DFT results

| Compound | Symmetry | Case | Functional | Remark | Result | expt. |
|---|---|---|---|---|---|---|
| Ge3C | P-4m2 | - | MACE-MPA-0 (machine-learned potential) | doubtful: it relaxed to a cell whose proportions differ from the given one's by over 8% | elastic constant C44 45.65 GPa; Poisson's ratio (Hill average) 0.370; Vickers hardness (empirical estimate) 5.654 GPa; longitudinal speed of sound in a polycrystal 5.638 km/s; transverse speed of sound in a polycrystal 2.559 km/s; elastic Debye temperature 336.1 K | - |
| wurtzite HgS | P6<sub>3</sub>mc | - | GGA-PBE | doubtful | elastic constant C44 12.73 GPa; Poisson's ratio (Hill average) 0.365; longitudinal speed of sound in a polycrystal 3.124 km/s; transverse speed of sound in a polycrystal 1.440 km/s; elastic Debye temperature 161.1 K | HgS (cinnabar, P3121): longitudinal speed of sound = 2.4 km/s, transverse speed of sound = 1.27 km/s; HgS (phase not stated): Debye temperature = 152 K (calorimetric, extrapolated to 0 K) |
| PtScSb | F-43m | in the unit cell of ScNiSb | GGA-PBEsol | - | elastic constant C44 85.23 GPa; Poisson's ratio (Hill average) 0.350; longitudinal speed of sound in a polycrystal 5.462 km/s; transverse speed of sound in a polycrystal 2.621 km/s; elastic Debye temperature 333.1 K | - |
| Hf<sub>3</sub>Si<sub>3</sub>N<sub>8</sub> | P-6 | - | PET-OMat-S (machine-learned potential) | - | elastic constant C44 37.08 GPa; Poisson's ratio (Hill average) 0.371; longitudinal speed of sound in a polycrystal 5.768 km/s; transverse speed of sound in a polycrystal 2.610 km/s; elastic Debye temperature 366.5 K | - |
| Cu<sub>3</sub>Co<sub>3</sub>Fe<sub>2</sub> | P4mm | - | EAM (force field) | - | elastic constant C44 84.50 GPa | - |
| face-centered cubic Pd | - | - | r²SCAN | - | elastic constant C44 62.83 GPa; Poisson's ratio (Hill average) 0.396; longitudinal speed of sound in a polycrystal 4.516 km/s; transverse speed of sound in a polycrystal 1.873 km/s; elastic Debye temperature 255.9 K | C44 = 71.1 GPa (single crystal), Poisson's ratio = 0.394 (fcc), longitudinal speed of sound = 4540 m/s (fcc, 293 K), transverse speed of sound = 2.005 km/s (cubic, 0 K), Debye temperature = 274 K (fcc) |
| bcc W | - | - | r²SCAN | - | elastic constant C44 151.9 GPa; Poisson's ratio (Hill average) 0.287; longitudinal speed of sound in a polycrystal 5.277 km/s; transverse speed of sound in a polycrystal 2.886 km/s; elastic Debye temperature 380.4 K | C44 = 160.7 GPa (single crystal, 298 K), Poisson's ratio = 0.281 (295 K, from ultrasonic elastic constants), longitudinal speed of sound = 5.41 km/s (bulk (plate) velocity, drawn), transverse speed of sound = 2.9 km/s, Debye temperature = 384.3 K (from elastic constants, ultrasonic elastic constants at low temperature) |
| Ni2Co5Pt3 | P3m1 | - | PET-OMat-S (machine-learned potential) | - | elastic constant C44 30.33 GPa; Poisson's ratio (Hill average) 0.359; longitudinal speed of sound in a polycrystal 4.751 km/s; transverse speed of sound in a polycrystal 2.231 km/s; elastic Debye temperature 320.9 K | - |
| TaSi<sub>3</sub>C<sub>2</sub>Ge<sub>2</sub> | P3m1 | - | PET-MAD-S 1.6 (machine-learned potential) | - | elastic constant C44 45.45 GPa; Poisson's ratio (Hill average) 0.308; longitudinal speed of sound in a polycrystal 5.866 km/s; transverse speed of sound in a polycrystal 3.092 km/s; elastic Debye temperature 408.1 K | - |
| V | Im-3m | - | DFT-LDA | - | elastic constant C44 8.70 GPa; Poisson's ratio (Hill average) 0.443; longitudinal speed of sound in a polycrystal 6.016 km/s; transverse speed of sound in a polycrystal 1.921 km/s; elastic Debye temperature 280.1 K | C44 = 42.6 GPa (single crystal, 300 K), Poisson's ratio = 0.36 (293 K), longitudinal speed of sound = 6025 m/s (polycrystal), transverse speed of sound = 2774 m/s (293 K), Debye temperature = 383 K (A2) |
| NbN | I4<sub>1</sub>md | - | PET-OMat-S (machine-learned potential) | - | elastic constant C44 189.6 GPa; Poisson's ratio (Hill average) 0.232; longitudinal speed of sound in a polycrystal 8.550 km/s; transverse speed of sound in a polycrystal 5.049 km/s; elastic Debye temperature 746.1 K | NbN (hexagonal epsilon-NbN, P63/mmc): Poisson's ratio = 0.272 (ceramic, 300 K, ultrasonic interferometry), longitudinal speed of sound = 8.77 km/s (ceramic, 300 K, ultrasonic interferometry), transverse speed of sound = 4.91 km/s (ceramic, 300 K, ultrasonic interferometry); NbN (phase not stated): Debye temperature = 309 K |
| In<sub>2</sub>ZnNi | P-3m1 | - | PET-OMat-S (machine-learned potential) | - | elastic constant C44 16.63 GPa; Poisson's ratio (Hill average) 0.362; longitudinal speed of sound in a polycrystal 3.452 km/s; transverse speed of sound in a polycrystal 1.607 km/s; elastic Debye temperature 198.3 K | - |
| Al<sub>4</sub>Te<sub>2</sub>SeS | P3m1 | - | PET-OMat-S+D3(BJ) (machine-learned potential) | - | elastic constant C44 8.18 GPa; Poisson's ratio (Hill average) 0.249 | - |
| AlGaNP | R3m | - | GGA-PBEsol | - | elastic constant C44 50.76 GPa; Poisson's ratio (Hill average) 0.282; Vickers hardness (empirical estimate) 8.934 GPa; longitudinal speed of sound in a polycrystal 7.066 km/s; transverse speed of sound in a polycrystal 3.893 km/s; elastic Debye temperature 523.0 K | - |
| rock-salt HfN | Fm-3m | - | rSCAN | - | elastic constant C44 131.1 GPa; Poisson's ratio (Hill average) 0.254; longitudinal speed of sound in a polycrystal 6.125 km/s; transverse speed of sound in a polycrystal 3.516 km/s; elastic Debye temperature 515.9 K | C44 = 150 GPa (295 K, neutron scattering), Poisson's ratio = 0.25 (cubic), Debye temperature = 291 K (NaCl type, 298 K, diffraction, X-ray Debye-Waller factors) |
| Hg<sub>2</sub>SSe | P3m1 | - | PET-OMat-S (machine-learned potential) | - | elastic constant C44 12.87 GPa; Poisson's ratio (Hill average) 0.352; longitudinal speed of sound in a polycrystal 2.955 km/s; transverse speed of sound in a polycrystal 1.411 km/s; elastic Debye temperature 153.9 K | - |
| PdIn | Pm-3m | - | GGA-PBE | - | elastic constant C44 42.70 GPa; Poisson's ratio (Hill average) 0.392; longitudinal speed of sound in a polycrystal 3.814 km/s; transverse speed of sound in a polycrystal 1.605 km/s; elastic Debye temperature 205.2 K | - |
| Pt<sub>9</sub>Fe<sub>2</sub>Mn | P4/mmm | - | MACE-MPA-0 (machine-learned potential) | - | elastic constant C44 113.5 GPa | - |
| MoSi<sub>4</sub>C<sub>5</sub> | P3m1 | - | MACE-MPA-0 (machine-learned potential) | - | elastic constant C44 99.57 GPa | - |
| Cr<sub>2</sub>WN<sub>3</sub> | P-6m2 | - | PET-OMat-S (machine-learned potential) | - | elastic constant C44 97.99 GPa | - |
| Ti<sub>2</sub>ScKO<sub>6</sub> | Fm-3m | - | DFT-LDA | - | elastic constant C44 89.91 GPa; Poisson's ratio (Hill average) 0.277; longitudinal speed of sound in a polycrystal 9.227 km/s; transverse speed of sound in a polycrystal 5.121 km/s; elastic Debye temperature 764.4 K | - |
| LuCu<sub>2</sub>Y | Fm-3m | - | GGA-PBEsol | - | elastic constant C44 43.18 GPa; Poisson's ratio (Hill average) 0.288; longitudinal speed of sound in a polycrystal 4.046 km/s; transverse speed of sound in a polycrystal 2.206 km/s; elastic Debye temperature 272.9 K | - |
| AlScIn<sub>2</sub>O<sub>4</sub> | P-3m1 | - | r²SCAN | doubtful | elastic constant C44 47.14 GPa; Poisson's ratio (Hill average) 0.276; longitudinal speed of sound in a polycrystal 6.384 km/s; transverse speed of sound in a polycrystal 3.550 km/s; elastic Debye temperature 500.4 K | - |
| Sn<sub>5</sub>S<sub>8</sub>Se<sub>2</sub> | P3m1 | - | MACE-MPA-0+D3(BJ) (machine-learned potential) | - | elastic constant C44 11.14 GPa; Poisson's ratio (Hill average) 0.248 | - |
| Cs2SnGeI6 | P4/m | - | SevenNet-l3i5 (machine-learned potential) | - | elastic constant C44 5.55 GPa | - |
| cubic CsCdCl3 | Pm-3m | - | MS2 | - | elastic constant C44 14.08 GPa; Poisson's ratio (Hill average) 0.296; longitudinal speed of sound in a polycrystal 3.737 km/s; transverse speed of sound in a polycrystal 2.012 km/s; elastic Debye temperature 217.2 K | - |
| CaNa<sub>2</sub>NI | P4/mmm | - | GGA-PBE | doubtful | elastic constant C44 26.69 GPa; Poisson's ratio (Hill average) 0.203; longitudinal speed of sound in a polycrystal 4.433 km/s; transverse speed of sound in a polycrystal 2.706 km/s; elastic Debye temperature 311.4 K | - |
| ZnCd<sub>5</sub>S<sub>5</sub>Se | P3m1 | - | PET-OMAD-S (machine-learned potential) | - | elastic constant C44 15.57 GPa; Poisson's ratio (Hill average) 0.363; longitudinal speed of sound in a polycrystal 4.123 km/s; transverse speed of sound in a polycrystal 1.911 km/s; elastic Debye temperature 221.0 K | - |
| SnCsBrI<sub>2</sub> perovskite | P4/mmm | - | PET-MAD-S 1.6 (machine-learned potential) | - | elastic constant C44 5.67 GPa; Poisson's ratio (Hill average) 0.288; longitudinal speed of sound in a polycrystal 2.579 km/s; transverse speed of sound in a polycrystal 1.408 km/s; elastic Debye temperature 131.4 K | - |
| GaAuTe<sub>2</sub> | R3m | - | PET-OMat-S (machine-learned potential) | - | elastic constant C44 11.60 GPa; Poisson's ratio (Hill average) 0.369; longitudinal speed of sound in a polycrystal 2.904 km/s; transverse speed of sound in a polycrystal 1.322 km/s; elastic Debye temperature 139.9 K | - |
| wurtzite ZnTe | - | - | MACE-MPA-0+D3(BJ) (machine-learned potential) | - | elastic constant C44 16.18 GPa; Poisson's ratio (Hill average) 0.332; longitudinal speed of sound in a polycrystal 3.734 km/s; transverse speed of sound in a polycrystal 1.872 km/s; elastic Debye temperature 204.2 K | ZnTe (F-43m): Poisson's ratio = 0.3, longitudinal speed of sound = 3.8 km/s (298 K); ZnTe (zincblende, F-43m): Debye temperature = 223 K (from elastic constants, low-temperature limit) |
| Al<sub>2</sub>CoNiRu | I4mm | - | MACE-MPA-0 (machine-learned potential) | - | elastic constant C44 116.5 GPa; Poisson's ratio (Hill average) 0.379 | - |